crystal, symmetry, system, theory, remark, top optical phonon [cm⁻¹], experiment
Ga3NP2, "P3m1, trigonal", -, PET-OMAD-S (machine-learned potential), without LO-TO splitting, 557, -
CdZn2Se3, I-4m2, -, GGA-PBEsol, without LO-TO splitting, 220, -
B1 YS, -, -, r2SCAN meta-GGA, without LO-TO splitting, 291, -
NaCl-type NaBr, -, -, GGA-PBE, without LO-TO splitting, 122, "NaBr (Fm-3m): highest zone-centre phonon 135 cm⁻¹ (film, far-infrared transmission)"
zincblende ZnS, "F-43m, cubic", at 10 GPa, DFT-LDA, without LO-TO splitting, 342, "ZnS (F-43m) at ambient pressure: highest zone-centre phonon 278 cm⁻¹ (at 16 K, by Raman scattering)"
tetragonal TiH2, -, -, GGA-PBEsol, without LO-TO splitting, 1372, -
hcp Re, P63/mmc, -, EAM (force field), without LO-TO splitting, 249, -
alpha-YC2, -, +0.75% shear strain between [001] and [100], GGA-PBEsol, without LO-TO splitting, 1646, -
Y2InN3, "P-3m1, trigonal", -, optB88-vdW, without LO-TO splitting, 552, -
ScAlN2, "P-4m2, tetragonal", -, GGA-PBEsol, without LO-TO splitting, 655, -
NaYS2, R-3m, -, PET-OMAD-S (machine-learned potential), without LO-TO splitting, 273, "highest zone-centre phonon 279 cm⁻¹ (powder, Raman)"
WC-type NbN, P-6m2, "+2% biaxial strain in the (11-20) plane, other dimensions held", GGA-PBEsol, without LO-TO splitting, 494, -
B2 CsBr, -, -, GGA-PBE, without LO-TO splitting, 55, highest zone-centre phonon 76.39 cm⁻¹ (measured phonon dispersion)
rock-salt SrS, Fm-3m, -, PET-OMAD-S (machine-learned potential), without LO-TO splitting, 183, zone-centre TO phonon 194 cm⁻¹ (NaCl type)
B1 CaSe, -, at 2 GPa, PET-OMAD-S (machine-learned potential), without LO-TO splitting, 195, "CaSe (Fm-3m) at ambient pressure: highest zone-centre phonon 168 cm⁻¹ (single crystal, infrared reflection)"
rocksalt NaCl, "Fm-3m, cubic", -, GGA-PBEsol, without LO-TO splitting, 167, "NaCl (Fm-3m): highest zone-centre phonon 164 cm⁻¹ (film, far-infrared transmission)"
RbLuTe2, "R-3m, rhombohedral", -, GGA-PBEsol, without LO-TO splitting, 145, -
HfRuPdSi2, "I-4m2, tetragonal", -, PET-OMat-S (machine-learned potential), without LO-TO splitting, 548, -
AgCuIn, F-43m, -, PET-OMat-S (machine-learned potential), without LO-TO splitting, 166, -
TiGa2, P6/mmm, -, GGA-PBEsol, without LO-TO splitting, 237, -
GaBAsSb, "R3m, rhombohedral", -, MACE-MPA-0 (machine-learned potential), without LO-TO splitting, 396, -
ZrTiN2, "P-6m2, hexagonal", on the lattice of ZrMoN2, r2SCAN meta-GGA, doubtful; without LO-TO splitting, 546, -
BaMg4, "I4/mmm, tetragonal", -, GGA-PBEsol, without LO-TO splitting, 230, -
TiWRuIr, "P4mm, tetragonal", -, MACE-MPA-0 (machine-learned potential), without LO-TO splitting, 236, -